Computed values

Calculations on Si₇AsH₇ [Pm, monoclinic] with hybrid DFT (HSE06) yield a calculated smallest direct band-gap energy Eg,dir of 2.19 eV.

Calculations on LiMgAs [F-43m] with hybrid DFT (HSE06) yield a calculated smallest direct band-gap energy Eg,dir of 2.55 eV.

Calculations on Na₄Al₃Si₃O₁₂Cl [P6₃, hexagonal] with hybrid DFT (HSE06) yield a calculated smallest direct band-gap energy Eg,dir of 6.24 eV.

Calculations on Li₂HgGeTe₄ [I4̄, tetragonal] with hybrid DFT (HSE06) yield a calculated smallest direct band-gap energy Eg,dir of 1.90 eV.

Calculations on NaHoGeO4 [Pnma] with DFT (r2SCAN) (remark: 4f levels left out) yield a calculated smallest direct band-gap energy Eg,dir of 4.52 eV.

Calculations on β-ThCl₄ with DFT (r2SCAN) yield a calculated smallest direct band-gap energy Eg,dir of 4.19 eV.

With r2SCAN+rVV10, we obtain for CuAl₂Te₃I [Cm, monoclinic] a calculated smallest direct band-gap energy Eg,dir of 1.44 eV.

With hybrid DFT (HSE06), we obtain for LiGe₂BrCl₂ [P3̄m1, trigonal] a calculated smallest direct band-gap energy Eg,dir of 1.10 eV.

Calculations on CsAgSe [P6₃/mmc, hexagonal] with HSE06+D3 yield a calculated smallest direct band-gap energy Eg,dir of 1.35 eV and a mass density of 5.80 g cm⁻³.

Measurements on CuGaTe2 (I-42d) find a band gap of 1.2 eV (chalcopyrite, 300 K). With hybrid DFT (HSE06), we obtain for chalcopyrite CuGaTe₂ [I4̄2d, tetragonal] a calculated smallest direct band-gap energy Eg,dir of 1.32 eV.

Calculations on RbN₃ [C2/m, monoclinic] with hybrid DFT (HSE06) yield a calculated smallest direct band-gap energy Eg,dir of 5.42 eV.

Calculations on Li₂Hg₂GeTe₅ [C2, monoclinic] with hybrid DFT (HSE06) yield a calculated smallest direct band-gap energy Eg,dir of 1.39 eV, a mass density of 5.81 g cm⁻³ and an energy above the lowest-energy combination of other phases of 6 meV per atom.

Experimentally, BP (F-43m) has a smallest direct gap of 4.25 eV (film, photo- and electroreflectance). With hybrid DFT (HSE06), we obtain for wurtzite BP [P63mc] a calculated smallest direct band-gap energy Eg,dir of 3.62 eV.

In experiments on CdGeP2 (I-42d), the band gap is 1.8 eV. With hybrid DFT (HSE06), we obtain for chalcopyrite CdGeP₂ a calculated smallest direct band-gap energy Eg,dir of 1.75 eV.

With DFT (r2SCAN), we obtain for NaScRuH6 [F-43m] a calculated smallest direct band-gap energy Eg,dir of 2.91 eV.

Calculations on Li3Pd2Br7 [P-1] with hybrid DFT (HSE06) yield a calculated smallest direct band-gap energy Eg,dir of 1.70 eV.

Calculations on GaAl11O17 [P63/mmc] with hybrid DFT (HSE06) yield a calculated smallest direct band-gap energy Eg,dir of 5.66 eV.

Experimentally, BaCu2GeS4 (P3121) has a band gap of 2.47 eV (powder). Calculations on BaCu₂GeS₄ [I4̄2m, tetragonal] with hybrid DFT (HSE06) yield a calculated smallest direct band-gap energy Eg,dir of 1.95 eV.

With hybrid DFT (HSE06), we obtain for Li₂TeCl₆ [P3̄1m, trigonal] a calculated smallest direct band-gap energy Eg,dir of 3.43 eV.

With hybrid DFT (HSE06), we obtain for Hf₅N₄Se₄ [P2/m, monoclinic] a calculated smallest direct band-gap energy Eg,dir of 1.10 eV.

Calculations on Ba₃AgO₄F [C2/m, monoclinic] with r2SCAN+rVV10 yield a calculated smallest direct band-gap energy Eg,dir of 1.70 eV.

Measurements on Ge(SeO3)2 (P21/c) find a band gap of 5.27 eV (powder, optical diffuse reflectance). Calculations on Ge(SeO3)2 [Pa-3] with hybrid DFT (HSE06) yield a calculated smallest direct band-gap energy Eg,dir of 5.82 eV.

Experimentally, Li2SrSnS4 (I-42m) has a band gap of 3.1 eV (tetragonal). Calculations on Li₂SrSnS₄ [I4̄2m, tetragonal] with hybrid DFT (HSE06) yield a calculated smallest direct band-gap energy Eg,dir of 3.66 eV.

Calculations on SrTeO₄ [P2/c, monoclinic] with hybrid DFT (HSE06) yield a calculated smallest direct band-gap energy Eg,dir of 3.90 eV, a mass density of 5.29 g cm⁻³ and an energy above the lowest-energy combination of other phases of 79 meV per atom.